Simulation summary

Q: What does HSE06@PBE give for MgC2 (I4/mmm)?
A: The calculated band gap is 2.78 eV.

Q: What does r²SCAN give for 9R Li?
A: The calculated band gap is 0.00 eV.
In experiments on it, the band gap is 0 eV (a metal, no gap).